{"compound": "Pb4V2O4(Se2O5)(SeO3)4", "space_group": "Fdd2", "lab value": "a = 12.215, b = 25.029, c = 13.015 Å (296 K, diffraction, on the paper's own axes)", "method": "PBE0", "unit cell dimension a [angstrom]": 12.225, "b [angstrom]": 25.807, "c-axis length [angstrom]": 13.434}
{"compound": "sodium trihydrogen selenite", "space_group": "P2_1/c", "method": "RPBE", "remark": "it relaxed far from the starting structure", "unit cell dimension a [angstrom]": 6.078, "b [angstrom]": 5.705, "c-axis length [angstrom]": 11.921, "lattice angle β [°]": 116.66}
{"compound": "CaTaO2N", "space_group": "Pmc21", "method": "PBEsol", "unit cell dimension a [angstrom]": 7.761, "b [angstrom]": 5.532, "c-axis length [angstrom]": 5.648}
{"compound": "BaGa2Si2O8", "space_group": "C2/c", "method": "HSEsol", "unit cell dimension a [angstrom]": 13.415, "b [angstrom]": 13.181, "c-axis length [angstrom]": 8.687, "lattice angle β [°]": 100.79}
{"compound": "cesium bismuth telluride", "space_group": "C2/m", "lab value": "a = 51.92, b = 4.402, c = 14.512 Å (single crystal, 293 K, single-crystal X-ray diffraction, on the paper's own axes)", "method": "r2SCANh", "unit cell dimension a [angstrom]": 52.445, "b [angstrom]": 4.414, "c-axis length [angstrom]": 14.736, "lattice angle β [°]": 100.58}
{"compound": "pyrite-type cobalt diselenide", "lab value": "a = 5.857 Å (pyrite)", "method": "revPBE+D3", "unit cell dimension a [angstrom]": 5.740}
{"compound": "LaNiO2", "space_group": "P4/mmm", "lab value": "a = 3.958, c = 3.363 Å (infinite-layer tetragonal, 300 K, powder XRD)", "method": "PBE+D3", "unit cell dimension a [angstrom]": 3.934, "c-axis length [angstrom]": 3.350}
{"compound": "delta-NaAsSe2", "lab value": "a = 5.83, b = 24.27, c = 11.82 Å (diffraction, on the paper's own axes)", "method": "rev-vdW-DF2", "unit cell dimension a [angstrom]": 5.827, "b [angstrom]": 24.171, "c-axis length [angstrom]": 11.836}
{"compound": "CoP", "space_group": "Pnma", "lab value": "a = 5.6 Å (oP8, on the paper's own axes)", "method": "vdW-DF3-opt2", "unit cell dimension a [angstrom]": 5.052, "b [angstrom]": 3.260, "c-axis length [angstrom]": 5.516}
{"compound": "hexacarbonylchromium", "space_group": "Pnma", "lab value": "a = 11.769, b = 11.092, c = 6.332 Å (diffraction, on the paper's own axes)", "method": "r2SCAN+D3", "remark": "D3 may have made this false", "unit cell dimension a [angstrom]": 11.353, "b [angstrom]": 10.815, "c-axis length [angstrom]": 6.135}
{"compound": "strontium digermanide", "space_group": "P-3m1", "lab value": "a = 4.104, c = 5.165 Å (experimental value quoted from Evers et al.)", "method": "BEEF-vdW", "unit cell dimension a [angstrom]": 4.197, "c-axis length [angstrom]": 5.219}
{"compound": "zinc-blende cadmium telluride", "space_group": "F-43m", "lab value": "a = 6.477 Å (cubic)", "method": "revTPSS", "unit cell dimension a [angstrom]": 6.550}
{"compound": "HoPt2", "space_group": "Fd-3m", "lab value": "a = 7.586 Å (diffraction)", "method": "AM05", "unit cell dimension a [angstrom]": 7.555}
{"compound": "α-CdSO4", "space_group": "Pmn21", "lab value": "a = 6.558, b = 4.698, c = 4.719 Å (diffraction, on the paper's own axes)", "method": "r2SCAN+D3", "unit cell dimension a [angstrom]": 6.576, "b [angstrom]": 4.674, "c-axis length [angstrom]": 4.703}
{"compound": "catangasite", "space_group": "P321", "lab value": "a = 8.098, c = 4.977 Å (single crystal, 100 K, single-crystal X-ray diffraction)", "method": "optB86b-vdW", "unit cell dimension a [angstrom]": 8.118, "c-axis length [angstrom]": 4.996}
{"compound": "monoclinic HfO2", "space_group": "P21/c", "lab value": "a = 5.117, b = 5.175, c = 5.291 Å (on the paper's own axes)", "method": "vdW-DF-cx", "unit cell dimension a [angstrom]": 5.086, "b [angstrom]": 5.202, "c-axis length [angstrom]": 5.246, "lattice angle β [°]": 99.24}
{"compound": "YNiC2", "space_group": "Amm2", "lab value": "a = 3.573, b = 4.508, c = 6.035 Å (orthorhombic CeNiC2-type, Amm2 setting, powder XRD, on the paper's own axes)", "method": "vdW-DF3-opt2", "unit cell dimension a [angstrom]": 3.570, "b [angstrom]": 4.497, "c-axis length [angstrom]": 5.984}
{"compound": "InGaO3 II", "lab value": "a = 3.31, c = 12.039 Å (diffraction)", "method": "revPBE+D3", "unit cell dimension a [angstrom]": 3.347, "c-axis length [angstrom]": 12.163}
{"compound": "antimony(III) fluoride", "space_group": "Ama2", "lab value": "a = 7.26, b = 7.46, c = 4.95 Å (diffraction, on the paper's own axes)", "method": "vdW-DF2", "unit cell dimension a [angstrom]": 7.306, "b [angstrom]": 7.555, "c-axis length [angstrom]": 5.011}
{"compound": "Ti3GeC2", "space_group": "P6_3/mmc", "lab value": "a = 3.08, c = 17.76 Å (MAX phase)", "method": "rVV10", "unit cell dimension a [angstrom]": 3.116, "c-axis length [angstrom]": 17.942}
{"compound": "cubic BaF2", "space_group": "Fm-3m", "lab value": "a = 6.19 Å", "method": "PBE", "unit cell dimension a [angstrom]": 6.247}
{"compound": "monoclinic gallium sesquisulfide", "lab value": "a = 11.121, b = 6.409, c = 7.012 Å (powder, synchrotron X-ray diffraction, on the paper's own axes)", "method": "OFR2", "unit cell dimension a [angstrom]": 11.144, "b [angstrom]": 6.398, "c-axis length [angstrom]": 7.016, "lattice angle β [°]": 121.08}
{"compound": "LaIr2", "space_group": "Fd-3m", "lab value": "a = 7.694 Å (single crystal, single-crystal X-ray diffraction)", "method": "r2SCAN+D4", "unit cell dimension a [angstrom]": 7.678}
{"compound": "Tl4PbTe3", "space_group": "I4/mcm", "lab value": "a = 8.84, c = 13.06 Å (tetragonal)", "method": "r2SCAN+D3", "unit cell dimension a [angstrom]": 8.881, "c-axis length [angstrom]": 13.173}
{"compound": "rock-salt CsF", "space_group": "Fm-3m", "lab value": "a = 6.01 Å (rock-salt, 298 K)", "method": "MS2", "unit cell dimension a [angstrom]": 6.020}
{"compound": "KV4O10", "space_group": "Cmcm", "lab value": "a = 3.678, b = 11.612, c = 18.633 Å (diffraction, on the paper's own axes)", "method": "r2SCAN", "unit cell dimension a [angstrom]": 3.643, "b [angstrom]": 11.477, "c-axis length [angstrom]": 19.014}
{"compound": "YAH (yttrium orthoaluminate)", "lab value": "a = 3.678, c = 10.52 Å (hexagonal)", "method": "RPBE", "unit cell dimension a [angstrom]": 3.505, "c-axis length [angstrom]": 11.548}
{"compound": "Ba2NiWO6", "space_group": "Fm-3m", "lab value": "a = 8.066 Å (diffraction)", "method": "optB88-vdW", "unit cell dimension a [angstrom]": 8.095}
{"compound": "Cs2AgF4", "space_group": "Cmce", "method": "revTPSS", "unit cell dimension a [angstrom]": 14.363, "b [angstrom]": 6.519, "c-axis length [angstrom]": 6.516}
{"compound": "scheelite-type barium molybdate", "space_group": "I4_1/a", "lab value": "a = 5.58, c = 12.82 Å (tetragonal)", "method": "SCAN", "unit cell dimension a [angstrom]": 5.608, "c-axis length [angstrom]": 12.670}
{"compound": "lead hafnate", "space_group": "Pbam", "lab value": "a = 5.856, b = 11.729, c = 8.212 Å (100 K, diffraction, on the paper's own axes)", "method": "AM05", "unit cell dimension a [angstrom]": 5.855, "b [angstrom]": 11.704, "c-axis length [angstrom]": 8.168}
{"compound": "pyrite-type ruthenium disulphide", "space_group": "Pa-3", "lab value": "a = 5.58 Å (pyrite)", "method": "SCAN", "unit cell dimension a [angstrom]": 5.624}